Computed values

monoclinic NbW2Mo (P2/m) | TPSS | density of states within about 0.2 eV of the Fermi level 0.418 states/eV per atom | mean Fermi velocity 7.590 10⁵ m/s
tetragonal magnesium niobate (P42/mnm) | HSE06 hybrid DFT | computed band gap 3.55 eV; vs observed: MgNb2O6 (Pbcn): optical gap 4.2 eV (single crystal, 15 K, optical absorption edge)
cubic Mg3ZnO4 (Pm-3m), -1.2% strain applied along the [111] axis | GW (G0W0@PBE) | computed band gap 4.51 eV
tetragonal ScAu2 (I4/mmm) | DFT (PBEsol) | density 13.66 g/cm³ | mean distance to the nearest neighbour 2.848 Å | lattice constant a 3.505 Å | lattice constant c 8.687 Å | mean distance from the Sc site to its 10 nearest neighbours 2.870 Å; vs observed: a = 3.508, c = 8.725 Å (MoSi2 type)
hexagonal TiZn (P-6m2) | DFT (PBE) (remark: doubtful: it includes the strain energy of another functional's geometry) | energy relative to the CsCl type structure 176.1 meV/atom
monoclinic YSc2In2N5 (Cm), -2% (001) biaxial strain | DFT (PBE) (remark: doubtful) | hole mass (harmonic mean over directions) 0.479 m_e | energy relative to the unstrained cell 11.66 meV/atom
SrCdF4 (P4/mmm), on the lattice of SrPbF4 | DFT (PBEsol) | computed band gap 3.46 eV
orthorhombic Sn7ZnO8 (Pmm2), -1% (001) biaxial strain | PBE+D3(BJ) | mean electron mass 0.36 m_e
monoclinic Ag2GaAlO4 (C2/m), using the Na2GaAlO4 cell parameters | DFT-LDA | computed smallest direct gap 1.213 eV
gamma-tin(IV) nitride | HSE06@PBE | computed smallest direct gap 1.561 eV; vs observed: band gap 1.55 eV (γ, spinel)
orthorhombic SiPCl (Ima2), pressurized to 1 GPa | PBE+D3(BJ) | mean electron mass 0.63 m_e
WMoSe4 (C2/m) | GFN1-xTB (tight binding) | hole mass (harmonic mean over directions) 1.123 m_e
trigonal InGaAlN3 (P3m1) | PET-MAD-S 1.6+D3(BJ) (machine-learned potential) | bulk modulus 180 GPa
InNbO4 (P-4m2) | DFT (PBE) | mean electron mass 0.71 m_e
3R-WS2 (R3m), -0.75% biaxial strain in the (0001) plane | GFN1-xTB (tight binding) | volume 16.7 Å³/atom; vs observed: unstrained WS2 (R3m): volume 17.74 Å³/atom (diffraction)
tetragonal Ga3PSb2 (I-4m2) | DFT (PBE) (remark: without LO-TO splitting) | top optical phonon 304 cm-1
GeSi3 (P-4m2), +1.2% biaxial strain in the (100) plane | r2SCAN meta-GGA | volume 21.1 Å³/atom
hexagonal Hf4GaN3 (P63/mmc) | LAK | density of states within about 0.4 eV of the Fermi level 0.210 states/eV per atom
ferroelectric orthorhombic zirconium oxide, +0.8% strain applied along the [001] axis | r²SCAN+rVV10 | hole mass (harmonic mean over directions) 1.952 m_e | energy relative to the unstrained cell 0.657 meV/atom | uniaxial stress, positive in tension 2.607 GPa
δ-molybdenum mononitride (P63mc), (0001) plane strained biaxially by +2%, remaining dimensions unchanged | DFT (PBEsol) | computed band gap 0.00 eV; vs observed: unstrained MoN (hexagonal, ordered, P63mc): band gap 0 eV (a metal, no gap)
rhombohedral Ga2CS (R3m) | GW (G0W0@PBE) | computed band gap 1.46 eV
orthorhombic Ru5Pt (Pmmn), (001) plane strained biaxially by +1.5%, remaining dimensions unchanged | SCAN | density of states within about 0.4 eV of the Fermi level 0.945 states/eV per atom
tetragonal Al2CoCu (P4/mmm), under uniaxial strain of +2.4% in the [110] direction, other dimensions fixed | MACE-MPA-0 (machine-learned potential) | lowest optical phonon at the zone centre (negative if imaginary) 115.3 cm⁻¹
trigonal Bi2SbTe3 (P-3m1) | PET-OMat-S (machine-learned potential) (remark: doubtful: it relaxed to a cell whose proportions differ from the given one's by over 8%) | lowest optical phonon at the zone centre (negative if imaginary) 55.68 cm⁻¹
trigonal Ge2SbInTe5 (P3m1) | rev-vdW-DF2 | density 6.356 g/cm³ | mean distance to the nearest neighbour 2.968 Å | lattice constant a 4.271 Å | lattice constant c 16.86 Å | mean distance from the In site to its 6 nearest neighbours 3.028 Å; vs observed: Ge2SbInTe5 (trigonal, P-3m1): density 6.4356 g/cm³ (X-ray density from lattice parameters)
monoclinic Ga5AlN6 (Cm), +2.4% (001) biaxial strain | HSE06@PBE | computed band gap 2.94 eV
SbInSe2Te, isolated sheet, ε_biax = +0.5% in plane | revPBE+D3(BJ) (remark: doubtful) | ionization energy 4.91 eV
cubic Laves phase lanthanum dialuminide, pressurized to 6 GPa | PET-OMAD-S (machine-learned potential) | volume 19.9 Å³/atom
Mo2ZrSe6, isolated sheet, using the Hf2ZrSe6 cell parameters | r2SCAN meta-GGA | computed band gap 0.00 eV
WSe3 (Pm-3m) | TPSS | density of states within about 0.2 eV of the Fermi level 0.720 states/eV per atom | mean Fermi velocity 5.737 10⁵ m/s
RbCdF3 (Pm-3m), -1.5% biaxial strain in the (110) plane | RPBE (remark: doubtful) | hole mass (harmonic mean over directions) 1.043 m_e
monoclinic SnGe2Si2 (Cm) | GFN1-xTB (tight binding) | shear modulus (Hill average) 32.09 GPa | Young's modulus (Hill average) 84.12 GPa | Poisson's ratio (Hill average) 0.311 | Vickers hardness (empirical estimate) 4.845 GPa | longitudinal speed of sound in a polycrystal 5.204 km/s | transverse speed of sound in a polycrystal 2.727 km/s